When Ta$_6$Nb$_5$Sb [Immm] is calculated with DFT (r2SCAN), the interband ε2 (0.5 eV) is 141, the interband ε2 (0.75 eV) is 99, the interband ε2 (1 eV) is 64, the interband ε2 (1.25 eV) is 43, the interband ε2 (1.5 eV) is 25 and the interband ε2 (2 eV) is 17.

We ran DFT (r2SCAN) on Nb$_2$Fe$_3$Al [P6$_3$/mmc] and found that its net magnetic moment is 0.00 μB per atom.

When LaCo2SiC [Cmcm] is calculated with DFT (r2SCAN), the net magnetic moment is 0.00 μB per atom.

We ran DFT (r2SCAN) on Ca$_8$Zn$_2$Sn [Imm2] and found that its volume is 32.0 Å³ per atom.

When Rb2PuTa2O7 [I4/mmm] is calculated with r2SCAN+U, the sizes of spin moments (with spin-orbit coupling, Pu) is 4.81 μB and the net spin moment (with spin-orbit coupling) is 5.12 μB per formula unit.

We ran r2SCAN+rVV10 on RaSrI$_4$ [R$\bar{3}$m] and found that its nearest neighbours (Sr–I) is 3.40 Å and its nearest neighbours (Ra–I) is 3.60 Å.

When C20H10Cl2N2 [C2/c] is calculated with r2SCAN+rVV10, the quadrupole coupling size (Cl) is 71.6 MHz and the highest NQR line (Cl) is 35.9 MHz.

When HfNbPt$_4$ [C2/m] is calculated with DFT (r2SCAN), the states at the Fermi level is 0.29 per eV per atom.

We ran DFT (r2SCAN) on Ba$_5$Al$_2$Si$_7$ [C2/m] and found that its plasma frequency is 1.34 eV, its rms Fermi velocity is 2.40 ×10⁵ m/s, its resistivity times mean free path is 70.8 ×10⁻¹⁶ Ω m², its lowest plasma frequency is 0.99 eV, its highest plasma frequency is 1.63 eV and its resistivity times mean free path along best axis is 54.5 ×10⁻¹⁶ Ω m².

When CuNi$_2$(PO$_4$)$_2$ [P$\bar{1}$] is calculated with r2SCAN+U, the net magnetic moment is 0.00 μB per atom.

When Ca2MgZn3Al4 [P-4m2] is calculated with DFT (r2SCAN), the plasma frequency is 5.40 eV, the rms Fermi velocity is 7.78 ×10⁵ m/s, the resistivity times mean free path is 13.9 ×10⁻¹⁶ Ω m², the lowest plasma frequency is 3.53 eV, the highest plasma frequency is 6.13 eV and the resistivity times mean free path along best axis is 11.0 ×10⁻¹⁶ Ω m².

When V$_6$IrAs [Pm$\bar{3}$] is calculated with DFT (r2SCAN), the reflectance (450 nm) is 63 %, the reflectance (550 nm) is 65 %, the reflectance (633 nm) is 67 % and the reflectance (650 nm) is 68 %.

We ran DFT (r2SCAN) on NbGa$_2$ [Pnma] and found that its mean interband ε2 from 800 to 2500 nm is 30.

We ran r2SCAN+rVV10 on Sn$_3$As$_4$ [P$\bar{4}$3m] and found that its elastic constant (C11) is 68.1 GPa, its elastic constant (C12) is 33.2 GPa and its elastic constant (C44) is 34.2 GPa.

When KNiPdBr$_6$ [C2] is calculated with r2SCAN+U+rVV10, the hole mass (along a) is 1.7 m_e and the hole mass (along b) is 7.0 m_e.

When ZnNb$_6$Te$_8$ [P$\bar{3}$] is calculated with DFT (r2SCAN), the interband ε2 (3 eV) is 14 and the interband ε2 (5 eV) is 12.

When Sr4FeRuO8 [Cmmm] is calculated with r2SCAN+U, the net magnetic moment is 0.00 μB per atom.

When Cs$_2$CuH$_5$ [I4mm] is calculated with r2SCAN shifted to the HSE06 gap, the refractive index at 589 nm (across c) is 1.81 and the refractive index at 589 nm (along c) is 1.84.

When Na$_5$Pr$_4$Ge$_4$O$_{16}$F [I$\bar{4}$] is calculated with DFT (r2SCAN) (remark: 4f levels left out), the gap slope with pressure is 55.3 meV/GPa, the computed gap slope with log volume is -4.90 eV, the computed least direct gap slope with log volume is -4.90 eV and the hydrostatic bulk modulus is 88.6 GPa.

When BaPd$_4$F$_{12}$ [Im$\bar{3}$m] is calculated with hybrid DFT (HSE06), the computed band gap is 0.00 eV.

We ran DFT (r2SCAN) on VCu2Zn3 [P4/mmm] and found that its bulk modulus is 129 GPa.

When Pd$_2$CuAu$_2$ [C2/m] is calculated with DFT (r2SCAN), the bulk over shear modulus is 4.53, the longitudinal sound speed is 3.86 km/s, the transverse sound speed is 1.60 km/s, the mean sound speed is 1.81 km/s, the Debye temperature is 216 K and the minimum lattice thermal conductivity is 0.64 W/(m K).

When C32H30Cl4N4O4 [P-1] is calculated with r2SCAN+rVV10, the computed band gap is 3.97 eV.

Experimentally, Ca2Al2Sn2O9 (Pbcn) has a volume of 12.25 Å³/atom (293 K, diffraction). When Ca2Al2Sn2O9 [Pbcn] is calculated with DFT (r2SCAN), the volume is 12.3 Å³ per atom.

We ran DFT (r2SCAN) on SrSiF [R$\bar{3}$m] and found that its hole mass (in the ab plane) is 3.2 m_e and its hole mass (along c) is 0.59 m_e.

When MgTi$_2$Ir$_3$ [P4/mmm] is calculated with DFT (r2SCAN), the colour CIELAB (L*) is 77, the colour CIELAB (a*) is 2, the colour CIELAB (b*) is -1 and the colour CIELAB (C*) is 2.

When Na$_2$ThGeSe$_4$ [P2/m] is calculated with DFT (r2SCAN), the r2SCAN gap without the coupling is 1.63 eV.

When Mn$_2$(SO$_4$)(OH)$_2$ [C2/c] is calculated with r2SCAN+U shifted to the HSE06 gap, the refractive index at long wavelengths is 1.68, the electronic permittivity is 2.81, the refractive index at 589 nm is 1.69, the birefringence at long wavelengths is 0.021, the birefringence at 589 nm is 0.021 and the Abbe number is 59.

When VCr$_2$Pd$_9$ [P4/mmm] is calculated with DFT (r2SCAN), the elastic constant (C11) is 218 GPa, the elastic constant (C12) is 151 GPa, the elastic constant (C13) is 145 GPa, the elastic constant (C33) is 217 GPa, the elastic constant (C44) is 96.0 GPa and the elastic constant (C66) is 103 GPa.

When CaNiSn$_3$ [Cmmm] is calculated with DFT (r2SCAN), the states at Fermi level with spin-orbit coupling is 0.32 per eV per atom.

We ran r2SCAN+rVV10 shifted to the HSE06 gap on TiTeSe4 [C2/m] and found that its refractive index at 589 nm (along c) is 1.99, its refractive index at 589 nm (along b) is 3.08 and its refractive index at 589 nm (perpendicular to the bc plane) is 4.02.

We ran r2SCAN+rVV10 on Cs$_3$La$_2$AcS$_6$ [C2/m] and found that its hole mass (at 6° from a) is 1.6 m_e, its hole mass (along b) is 1.7 m_e and its hole mass (at 6° from the normal to the ab plane) is 2.3 m_e.